Computed values

Compound  Space group  System  measured  Theory  Remark  Calculated E$_{g}$ (direct) [eV]
AlInS$_{3}$  P6$_{3}$/mmc  +1% uniaxial strain along [11-20]  -  PBEsol  -  1.156
Zn$_{4}$S$_{3}$Te  Cm  at 4 GPa  -  PBE+D3(BJ)  -  0.945
Sr$_{2}$OI$_{2}$  Cmmm  -  -  PW91  -  2.679
cubic PbTiO3  Pm-3m  -  -  PBE0  -  3.487
HfGeSi2O8  Pmm2  on the lattice of HfGeTi2O8  -  rVV10  -  1.580
Zn$_{2}$CaP$_{2}$  P$\bar{3}$m1  -  -  B3LYP  -  2.273
WMoSSe$_{3}$  P3m1  -  -  LDA  -  1.468
V$_{2}$O$_{5}$  -  2D sheet  -  HSE06  -  3.964
Cd$_{2}$CaAs$_{2}$  P$\bar{3}$m1  -  -  B3LYP  -  1.518
GeTe  -  2D sheet, -3% biaxial strain in its plane  -  HSE06@PBE  -  0.510
Al$_{4}$Te$_{2}$SeS  Pm  +1% biaxial strain in the (100) plane, other dimensions held  -  LDA  -  1.385
Ga$_{2}$AlAs$_{3}$  I$\bar{4}$m2  on the lattice of AlGa2P3  -  HSE06@PBE  -  2.132
CuK$_{5}$Sb$_{2}$  R$\bar{3}$m  +2.4% biaxial strain in the (0001) plane, other dimensions held  -  LDA  -  0.957
B1 CaS  -  -  smallest direct gap = 5.3 eV  r2SCAN  -  3.637
GaBiS$_{3}$  R3c  on the lattice of BiInS3  -  PBE0@PBE  -  2.054
gamma-GaSe  R3m  -1% biaxial strain in the (0001) plane  unstrained GaSe (R3m): band gap = 2.0 eV  PBE0@PBE  doubtful: the step to a band edge, which was taken from another method's bands, may not hold here  2.280